DFT results

Crystal & Space group & Case & Functional & Remark & Calculated E$_{gap}$ [eV] & measured \\
\hline
LiHgMoO4 & P-1 & - & HSE06 & - & 3.68 & - \\
InYO$_2$ & P6$_3$mc & non-spin-polarized & PBE & - & 1.13 & - \\
α-Se$_2$Br$_2$ & - & - & r2SCAN+rVV10 & - & 1.51 & - \\
rock-salt LaP & Fm-3m & - & HSE06 & - & 0.15 & - \\
beta-GaLiO$_2$ & - & - & evGW0 & - & 6.21 & band gap 5.6 eV (powder, optical band gap) \\
Bi$_2$NdO$_4$Br & P4/mmm & - & HSE06 & 4f levels left out & 2.12 & - \\
CuPt$_3$Ca$_3$As$_4$ & Pmmm & - & r2SCAN & - & 0.00 & - \\
LiMgAlF6 & R3 & - & r2SCAN & - & 8.88 & - \\
DyPd2B & P6_222 & - & PBE & 4f levels left out & 0.00 & - \\
SeBr$_4$ & I$\bar{4}$3m & - & HSE06 & - & 3.01 & - \\
CdLiI$_3$ & P$\bar{3}$m1 & - & DD-r2SCANH with spin-orbit coupling & - & 2.78 & - \\
RhBi$_2$S$_4$Cl & C2/m & - & r2SCAN+rVV10 & - & 0.65 & - \\